In₃BN₄ (space group P3m1, no. 156)
functional: PET-OMat-S (machine-learned potential)
lowest optical phonon frequency at Γ (imaginary shown as negative): -286.6 cm⁻¹

ZrMo₃Fe₃Si₆ (space group Cmm2, no. 35)
functional: PW91
remark: not the ground state
net spin moment: 0.47 Bohr magnetons per atom

Sb2STe2, sheet, +1.5% biaxial strain in its plane
functional: PBEsol
strain energy Es: 3.177 meV/atom
average in-plane stress (tensile positive): 1.221 N/m

Bi₂Te₃ (space group R3̄m, no. 166), +1.6% biaxial strain in the (0001) plane
functional: PBE+D3(BJ)
volume per atom: 34.2 Å3/atom
expt.: unstrained Bi2Te3 (R-3m): volume 33.87 Å³/atom (diffraction)

MnFe5Se6 (space group P-3m1)
functional: MACE-MPA-0 (machine-learned potential)
bulk modulus B: 60 GPa

zinc blende GaN, at 4 GPa
functional: PBE
volume per atom: 11.5 Å3/atom
expt.: GaN (P63mc) at ambient pressure: volume 11.52 Å³/atom (diffraction)

Pb2SSe (space group R-3m)
functional: PBEsol
volume per atom: 27.0 Å3/atom

SnSe (space group Cmcm, no. 63), -1.5% uniaxial strain along [100], other dimensions held
functional: rVV10
remark: doubtful: the k-points may have missed a band edge, or a crossing of bands
calculated smallest direct gap: 0.592 eV
expt.: unstrained SnSe (Pnma): smallest direct gap 1.3 eV (bulk)

Cd₃ZnSe₄ (space group Pm, no. 6)
functional: LDA
effective mass of electrons: 0.05 m_e

Ga₆PAs₄Sb (space group R3, no. 146)
functional: PBE
E_f: -0.30 eV atom⁻¹

CoPdSbAs (space group Pmm2, no. 25), -1.2% biaxial strain in the (001) plane
functional: r2SCAN
electronic DOS in a window of about ±0.2 eV centered on the Fermi energy: 0.533 states/eV per atom
strain energy Es: 2.639 meV/atom
average in-plane normal stress (+ tensile, − compressive): -2.039 GPa

MgCd2ZnS4 (space group Pmmm)
functional: SevenNet-0 (machine-learned potential)
remark: without LO-TO splitting
top zone-centre optical mode: 291 cm⁻¹